First-principles data

With PBEsol, we obtain for CuZnSn₂O₆ (space group R3) a theoretical density of 6.765 g cm⁻³, a ⟨dNN⟩ of 2.038 Å, an a-axis length of 5.304 Å, a unit-cell parameter c of 13.97 Å and an average distance from the Cu site to its 6 nearest neighbors of 2.117 Å.

Calculations on fluorite-type stannic oxide with r2SCAN yield a theoretical density of 7.694 g cm⁻³. When SnO2 (tetragonal, P42/mnm) is measured, the density is 6950 kg/m³, or 6.95 g/cm³ (293 K).

With PBEsol, we obtain for W₂Co₃Ni₃ (space group Pmmm) a theoretical density of 13.15 g cm⁻³, a ⟨dNN⟩ of 2.492 Å, an a-axis length of 3.489 Å, a unit cell dimension b of 3.654 Å, a unit-cell parameter c of 7.135 Å and an average distance from the W site to its 12 nearest neighbors of 2.525 Å.

Calculations on Hf₃NbO₈ (space group P4̄m2) with PBEsol yield a theoretical density of 9.813 g cm⁻³, a ⟨dNN⟩ of 2.052 Å, an a-axis length of 3.548 Å, a unit-cell parameter c of 10.17 Å and an average distance from the Nb site to its 4 nearest neighbors of 2.037 Å.

With PBE, we obtain for InGaSb2 (space group P3m1) a theoretical density of 5.339 g cm⁻³, a ⟨dNN⟩ of 2.755 Å, an a-axis length of 4.533 Å, a unit-cell parameter c of 22.45 Å and an average distance from the Sb site to its 4 nearest neighbors of 2.787 Å.

With PBEsol, we obtain for LaTiNO2 (space group Pmma) a theoretical density of 6.383 g cm⁻³, a ⟨dNN⟩ of 2.072 Å, an a-axis length of 5.589 Å, a unit cell dimension b of 3.833 Å, a unit-cell parameter c of 5.652 Å and a shortest Ti–X distance (X any atom) of 1.911 Å.

With PBE, we obtain for InAlO3 (space group P63/mmc) a theoretical density of 5.601 g cm⁻³, a ⟨dNN⟩ of 1.961 Å, an a-axis length of 3.287 Å, a unit-cell parameter c of 12.03 Å and a mean radius of the first coordination shell around the oxygen site of 2.061 Å.

Calculations on BaSrZr₂O₆ (space group P4/mmm) with r2SCAN yield a theoretical density of 5.729 g cm⁻³, a ⟨dNN⟩ of 2.261 Å, an a-axis length of 5.910 Å, a unit-cell parameter c of 4.177 Å and an average distance from the Zr site to its 6 nearest neighbors of 2.089 Å.

Calculations on WReSe2Te2 (space group P3m1) with PBE+D3(BJ) yield a theoretical density of 10.07 g cm⁻³, a ⟨dNN⟩ of 2.588 Å, an a-axis length of 3.361 Å, a unit-cell parameter c of 13.20 Å and an average distance from the Re site to its 6 nearest neighbors of 2.618 Å.

With r2SCAN, we obtain for Ni₂CuIn₃ (space group Cmmm) a theoretical density of 8.339 g cm⁻³, a ⟨dNN⟩ of 2.617 Å, an a-axis length of 5.340 Å, a unit cell dimension b of 8.924 Å, a unit-cell parameter c of 4.391 Å and an average distance from the Cu site to its 10 nearest neighbors of 2.655 Å.

With PBE, we obtain for LiScS₂ (space group P3m1) a theoretical density of 2.125 g cm⁻³, a ⟨dNN⟩ of 2.418 Å, an a-axis length of 3.985 Å, a unit-cell parameter c of 19.77 Å and a mean radius of the first coordination shell around the scandium site of 2.515 Å.

With PBEsol, we obtain for MgHg₃SeTe₃ (space group P4/mmm) a theoretical density of 8.722 g cm⁻³, a ⟨dNN⟩ of 2.945 Å, an a-axis length of 5.930 Å, a unit-cell parameter c of 5.889 Å and an average distance from the Mg site to its 6 nearest neighbors of 2.958 Å.

With r2SCAN, we obtain for MoP₂ (molybdenum diphosphide) (space group P6₃/mmc) a theoretical density of 5.793 g cm⁻³, a ⟨dNN⟩ of 2.431 Å, an a-axis length of 3.954 Å, a unit-cell parameter c of 13.37 Å and an average distance from the P site to its 3 nearest neighbors of 2.408 Å.

With PBE, we obtain for CdAl₂Te₄ (space group Fd3̄m) a theoretical density of 5.337 g cm⁻³, a ⟨dNN⟩ of 2.832 Å, an a-axis length of 11.90 Å and an average distance from the Te site to its 4 nearest neighbors of 2.833 Å. In experiments on CdAl2Te4 (tetragonal), the density is 5.099 g/cm³ (calculated from lattice parameters).

With r2SCAN, we obtain for AgCaP (space group P6̄2m) a theoretical density of 4.966 g cm⁻³, a ⟨dNN⟩ of 2.758 Å, an a-axis length of 7.034 Å, a unit-cell parameter c of 4.190 Å and an average distance from the Ag site to its 12 nearest neighbors of 3.036 Å. Experimentally, it has a = 7.043, c = 4.161 Å (hexagonal ordered-Fe2P type, 300 K, powder XRD).

Calculations on LuRbTe2 (space group I4/mcm) with PBEsol yield a theoretical density of 5.795 g cm⁻³, a ⟨dNN⟩ of 3.116 Å, an a-axis length of 8.792 Å, a unit-cell parameter c of 7.646 Å and an average distance from the Rb site to its 14 nearest neighbors of 3.954 Å.

Calculations on cubic BaZrO3 (space group Pm-3m) (+0.75% biaxial strain in the (001) plane) with LDA yield a theoretical density of 6.303 g cm⁻³, a ⟨dNN⟩ of 2.257 Å, a shortest Zr–neighbor distance in the first coordination shell of 2.073 Å, a largest Zr–ligand distance in the first coordination shell of 2.096 Å and a strain perpendicular to the (001) plane of -0.369 %. As measured, unstrained BaZrO3 (Pm-3m) has a density of 6.26 g/cm³ (pycnometry).

Calculations on HfTaSi₈C₁₀ (space group Cm) with PBE yield a theoretical density of 5.154 g cm⁻³, a ⟨dNN⟩ of 1.913 Å, an a-axis length of 5.453 Å, a unit cell dimension b of 16.17 Å, a unit-cell parameter c of 5.452 Å and a ∠(a, c) of the conventional cell of 109.3 deg.

With PBE, we obtain for Hf₂VWSi₄ (space group Pmmm) a theoretical density of 9.351 g cm⁻³, a ⟨dNN⟩ of 2.571 Å, an a-axis length of 3.647 Å, a unit cell dimension b of 4.573 Å, a unit-cell parameter c of 7.497 Å and an average distance from the W site to its 12 nearest neighbors of 2.777 Å.

Calculations on TaCoW2 (space group F-43m) (+3% biaxial strain in the (001) plane) with PBEsol (remark: not the ground state) yield a theoretical density of 16.41 g cm⁻³, a ⟨dNN⟩ of 2.715 Å, a shortest W–neighbor distance in the first coordination shell of 2.715 Å, a largest W–ligand distance in the first coordination shell of 2.715 Å and a strain perpendicular to the (001) plane of -3.085 %.

With PBEsol, we obtain for Ru2Ni6GeSi3 (space group Pm) a theoretical density of 8.568 g cm⁻³, a ⟨dNN⟩ of 2.333 Å, an a-axis length of 5.100 Å, a unit cell dimension b of 3.716 Å, a unit-cell parameter c of 7.274 Å and a ∠(a, c) of the conventional cell of 90.79 deg.

With PBE, we obtain for Na₆PBi (space group P6̄m2) a theoretical density of 2.843 g cm⁻³, a ⟨dNN⟩ of 2.973 Å, an a-axis length of 5.236 Å, a unit-cell parameter c of 9.295 Å and an average distance from the P site to its 11 nearest neighbors of 3.193 Å.

Calculations on CdBiO₂Cl (space group Cmcm) with PBEsol yield a theoretical density of 7.246 g cm⁻³, a ⟨dNN⟩ of 2.432 Å, an a-axis length of 5.635 Å, a unit cell dimension b of 11.53 Å, a unit-cell parameter c of 5.487 Å and an average distance from the Cd site to its 4 nearest neighbors of 2.234 Å.

Calculations on rammelsbergite (nickel diarsenide) with PBE yield a theoretical density of 6.907 g cm⁻³, a ⟨dNN⟩ of 2.366 Å, an a-axis length of 4.792 Å, a unit cell dimension b of 5.836 Å, a unit-cell parameter c of 3.585 Å and an average distance from the Ni site to its 6 nearest neighbors of 2.393 Å. In the lab, it shows a density of 7.1 g/cm³ (rammelsbergite) and a = 4.758, b = 5.795, c = 3.545 Å (diffraction, on the paper's own axes).

Calculations on Zr3Ge3N8 (space group Imm2) with PBEsol yield a theoretical density of 5.902 g cm⁻³, a ⟨dNN⟩ of 1.966 Å, an a-axis length of 5.957 Å, a unit cell dimension b of 6.265 Å and a mean radius of the first coordination shell around the zirconium site of 2.153 Å.

With PBEsol, we obtain for TiSi₂ (titanium disilicide) (space group Fm3̄m) a theoretical density of 3.402 g cm⁻³, a ⟨dNN⟩ of 2.545 Å, an a-axis length of 5.878 Å and an average distance from the Ti site to its 8 nearest neighbors of 2.545 Å. Experimentally, TiSi2 (Fddd) has a density of 4.07 g/cm³.

Calculations on Sr₂HfZrO₆ (space group P4/mmm) with PBEsol yield a theoretical density of 6.445 g cm⁻³, a ⟨dNN⟩ of 2.224 Å, an a-axis length of 4.115 Å, a unit-cell parameter c of 8.232 Å and an average distance from the Zr site to its 6 nearest neighbors of 2.061 Å.

With r2SCAN, we obtain for HgCdTe2 (space group R3m) a theoretical density of 6.669 g cm⁻³, a ⟨dNN⟩ of 2.841 Å, an a-axis length of 4.646 Å, a unit-cell parameter c of 22.71 Å and an average distance from the Cd site to its 4 nearest neighbors of 2.840 Å.

With PBE, we obtain for TlI (space group F-43m) a theoretical density of 4.392 g cm⁻³, a ⟨dNN⟩ of 3.439 Å, an a-axis length of 7.942 Å and an average distance from the I site to its 4 nearest neighbors of 3.439 Å. Experimentally, TlI (Cmcm) has a density of 7.1 g/cm³ (298 K).

Calculations on CsZr₂P₂ (space group I4/mmm) with PBE yield a theoretical density of 4.015 g cm⁻³, a ⟨dNN⟩ of 2.899 Å, an a-axis length of 4.540 Å, a unit-cell parameter c of 15.14 Å and an average distance from the Zr site to its 4 nearest neighbors of 2.605 Å.

With PBE, we obtain for Pb2HfNbO6 (space group P4mm) (at 9 GPa) a theoretical density of 9.734 g cm⁻³, a ⟨dNN⟩ of 2.180 Å and a shortest Pb–X distance (X any atom) of 2.867 Å.

With rev-vdW-DF2, we obtain for SnMoSe₄ (space group P6̄m2) a theoretical density of 6.392 g cm⁻³, a ⟨dNN⟩ of 2.659 Å, an a-axis length of 3.521 Å, a unit-cell parameter c of 12.84 Å and an average distance from the Se site to its 3 nearest neighbors of 2.659 Å.